First-principles data

* ZrSi$_{4}$GeN$_{8}$ (I$\bar{4}$), +1.6% (001) biaxial strain: HSE06@PBE theoretical smallest direct gap 3.563 eV
* In$_{2}$GaAlO$_{6}$ (R3): RPBE theoretical smallest direct gap 1.740 eV
* A-type La$_{2}$O$_{3}$: HSE06@PBE theoretical smallest direct gap 5.780 eV [measured: La2O3 (C-form, Ia-3): optical gap = 5.6 eV (film, onset of strong absorption, UV absorption edge)]
* spinel CdIn2O4 (Fd-3m): PBE0@PBE theoretical smallest direct gap 3.106 eV
* ordered In₀.₂₅Ga₀.₂₅Al₀.₅N (#82): HSE06@PBE theoretical smallest direct gap 3.289 eV
* Cs₂NaAlCl₆ (Fm-3m, No. 225): HSE06@PBE theoretical smallest direct gap 5.590 eV
* HfSnS$_{4}$, sheet: PBE theoretical smallest direct gap 0.970 eV
* epsilon-FeSi (P2$_{1}$3): GW (G₀W₀@PBE) (remark: doubtful: the step to a band edge, which was taken from another method's bands, may not hold here) theoretical smallest direct gap 0.220 eV [measured: smallest direct gap = 0.08 eV (single crystal, 4.2 K, infrared reflectivity and THz spectroscopy)]
* ordered K$_{0.4}$Na$_{0.6}$Br (I4/mmm): PBE theoretical smallest direct gap 4.139 eV
* Sr$_{4}$Cl$_{5}$F$_{3}$ (P$\bar{4}$3m), keeping the Ca$_{4}$Cl$_{5}$F$_{3}$ lattice: PBEsol theoretical smallest direct gap 5.543 eV
* InGa$_{4}$P$_{4}$Sb (R3m), uniaxial [0001] strain of -1%: r2SCAN (remark: doubtful: the gap is so narrow that the bands may be crossed or inverted) theoretical smallest direct gap 0.057 eV
* rutile-type FeF$_{2}$: mBJ theoretical smallest direct gap 3.256 eV